First-principles data

crystal & space group & case & measured & theory & remark & result \\
\hline
cubic diamond (C) & - & -2% biaxial strain in the (001) plane & unstrained C (Fd-3m): volume = 5.67 Å³/atom (323 K, diffraction) & PBE+D3 & - & cell volume per atom 5.5 Å³ per atom \\
Ca2N2Zn & I4/mmm, tetragonal & - & volume = 16.26 Å³/atom (diffraction) & PBE & - & cell volume per atom 16.3 Å³ per atom \\
Ge8S2Se5Te & Pm, monoclinic & +2% uniaxial strain along [100], other dimensions held & - & rev-vdW-DF2 & doubtful: the result may have an error that comes from the set-up or the analysis & electron effective mass m* 0.28 m_0 \\
Ag2CPb2Te & P-6m2, hexagonal & on the lattice of Ba2Ag2CTe & - & PBEsol & - & N(E) within ~0.2 eV of E_F 0.368 states/eV per atom \\
AsNa2O6Ta & R-3, rhombohedral & - & - & HSE06@PBE & - & computed electronic band gap 4.11 eV \\
YAl2 & Fd-3m & - & - & PBEsol & - & N(E) within ~0.2 eV of E_F 0.599 states/eV per atom \\
Bi5GaIn5Sb & Pmm2, orthorhombic & - & - & PBE+D3(BJ) & - & enthalpy of formation 0.00 eV/atom \\
ordered Zr0.5Ti0.5O2 & P-4m2, tetragonal & - & Zr0.5Ti0.5O2 (alloy, Pbcn): band gap = 3.65 eV (diffuse reflectance at room temperature) & AM05 & - & computed lowest direct band-gap energy E_dir 2.461 eV \\